r2SCAN+rVV10 gives Sc2MnAuC (space group P4/mmm) (at 4 GPa) (remark: not the ground state) a V/N of 15.5 Å³ per atom.
HSE06 gives In5Ga2N7 (space group I-4m2) a V/N of 14.2 Å³ per atom.
LDA gives YScInN3 (space group P3m1, #156) a V/N of 12.3 Å³ per atom.
HSE06 predicts that BaSe3 (space group P-421m, #113) has a V/N of 28.8 Å³ per atom. Experiment gives it a volume of 28.15 Å³/atom (diffraction).
PET-OMat-S (machine-learned potential) gives HfTi2N2 (space group Immm, #71) (at 5 gigapascals) a V/N of 12.2 Å³ per atom.
HSE06 predicts that InAl2PAs2 (space group Immm, #71) has a V/N of 18.9 Å³ per atom.
PBEsol gives LaScTa2O8 (space group C2) (-1% biaxial strain in the (100) plane) a V/N of 12.1 Å³ per atom.
PBEsol gives NbIr2 (space group I4/mmm, #139) a V/N of 15.5 Å³ per atom.
PBEsol predicts that ScBiO4 (space group C2/c, #15) has a V/N of 11.8 Å³ per atom.
r2SCAN gives Pd2Cl3F5 (space group Cm, #8) a V/N of 16.1 Å³ per atom.
rev-vdW-DF2 gives Sb2S2Te (space group R3m, #160) a V/N of 26.7 Å³ per atom.
PBEsol predicts that CaMgAl2 (space group Fm-3m, #225) has a V/N of 21.2 Å³ per atom.